Computed values

trigonal LuHBrI in P3m1 / revPBE0 / theoretical Eg 4.87 eV
monoclinic Y2OIBr in C2/m / HSE06+D3(BJ) / theoretical Eg 0.49 eV
Pb3S2Br2 in C2/m / DFT-HSE06 / theoretical Eg 1.91 eV
tetragonal ordered ScAs0.5Sb0.5 in P4/mmm / TM / theoretical Eg 0.00 eV
monoclinic Sn2Sb2Te3S2 in Cm, -3% (100) biaxial strain / DFT (LDA) / theoretical Eg 0.00 eV
orthorhombic SrCuSe2 in Cmcm, +1.2% (001) biaxial strain / DFT-HSE06 / theoretical Eg 0.00 eV
trigonal Ba2CdZnO2S2 in P3m1 / TASK / theoretical Eg 3.56 eV
tetragonal Sc3CoAg2 in P4/mmm, +2.25% (001) biaxial strain / DFT-PBEsol / theoretical Eg 0.00 eV
orthorhombic Ga2CrTeO8 in Cmmm, -2.4% (001) biaxial strain / TM / theoretical Eg 0.30 eV
orthorhombic BaCu2O3 in Cmmm, +0.5% (001) biaxial strain / vdW-DF-C09 / theoretical Eg 0.00 eV
triclinic C51H33Cl3O4S4 in P1 / HSE06+D3 / theoretical Eg 3.53 eV
ScGa2AlN4 in Pm, +4.5% shear strain between [100] and [010] / r2SCAN0 / theoretical Eg 4.92 eV
orthorhombic TaNi3Si5 in Imm2 / DFT-r2SCAN / theoretical Eg 0.00 eV
orthorhombic PtSn4 in Ccce, sheared by +1.5% between the [010] and [001] axes / DFT-HSE06 / theoretical Eg 0.00 eV; vs lab value: unstrained PtSn4 (orthorhombic PtSn4 type, Ccce): band gap = 0 eV (metallic, no gap)
monoclinic SnPt3S8 in C2/m / GFN1-xTB (tight binding) / theoretical Eg 1.01 eV
Ta4CoCu3Al4 in Amm2 / DFT-PBEsol / theoretical Eg 0.00 eV
trigonal InGaWO6 in P-31c, uniaxially strained by -1% along [0001] / DFT-HSE06 / theoretical Eg 4.11 eV
tetragonal LaRhPdSbAs in P4/nmm, -3% (001) biaxial strain / DFT-r2SCAN / theoretical Eg 0.00 eV
monoclinic AlGaTeSSe in Pc, sheared by +3.38% between the [100] and [010] axes / B1WC / theoretical Eg 2.76 eV
hexagonal YPd2Al in P6_3/mmc, +1% (0001) biaxial strain / DFT-PBEsol / theoretical Eg 0.00 eV
stannite Cu2CdSiTe4 in I-42m, -1.5% (100) biaxial strain / DFT (LDA) / theoretical Eg 0.39 eV
hexagonal Ti4AlPbC2 in P-6m2 / DFT-PBEsol / theoretical Eg 0.00 eV
orthorhombic In3B2SbAs4 in Imm2 / DFT-r2SCAN / theoretical Eg 0.00 eV
orthorhombic Ti3MoSi4 in Pmmm, -3% (001) biaxial strain / DFT-r2SCAN / theoretical Eg 0.00 eV